Simulation summary

Within PET-OMat-S (machine-learned potential), Ir4Ni5 in No. 139 is found to have a volume of 12.9 Å³/atom.

Ni2In-type strontium difluoride (pressurized to 6 GPa) was studied in PET-OMat-S (machine-learned potential), where its volume equals 13.5 Å³/atom. Experimentally, SrF2 (Fm-3m) at ambient pressure has a volume of 15.54 Å³/atom (diffraction).

CsKTeSe in No. 156 (uniaxially strained by -1.2% along [11-20]) was studied in GGA-PBEsol, where its volume equals 41.8 Å³/atom.

InAl3O6 in C2/m was studied in GGA-PBEsol, where its volume equals 10.8 Å³/atom.